Computed values

crystal & space group & system & theory & V/N [A^3/atom] & experiment \\
\hline
MgZn3Te4 & R3m & - & r2SCAN+D3(BJ) & 29 & - \\
NbIrCo2 & P4/mmm & - & LDA & 13 & - \\
AuSe2 & P63/mmc & - & r2SCAN & 24 & - \\
silver aluminum sulfide & R-3m & under biaxial strain of -1% in the (0001) plane & rev-vdW-DF2 & 19 & unstrained AgAlS2 (P3m1): volume 18.14 Å³/atom (diffraction) \\
ZrTa2Rh9 & P-3m1 & - & HSE03 & 15 & - \\
Ti6Nb2VZn3 & Cmmm & - & r2SCAN & 16 & - \\
Cs2RbAuC4N4 & Cc & - & r2SCAN & 24 & - \\
CoAlF5 & Immm & - & r2SCAN & 12 & - \\
K2Zn2PAs & P-6m2 & - & r2SCAN & 25 & - \\
Ta3Au2 & I4/mmm & - & r2SCAN+SOC & 17 & - \\
Mg2NiIr & Fm-3m & - & SCAN+rVV10 & 14 & - \\
W4MoAl & P4/mmm & - & OFR2 & 15 & - \\
germanium disulfide & P3121 & - & optB88-vdW & 23 & GeS2 (I-42d): volume 22.88 Å³/atom (diffraction) \\
CsPbBiBr6 & P312 & - & PBEsol & 43 & - \\
Al2TaC3 & P-3m1 & -1% biaxial strain in the (10-10) plane & PBEsol & 10 & - \\
InScMo2O8 & P-3m1 & - & BLYP & 20 & - \\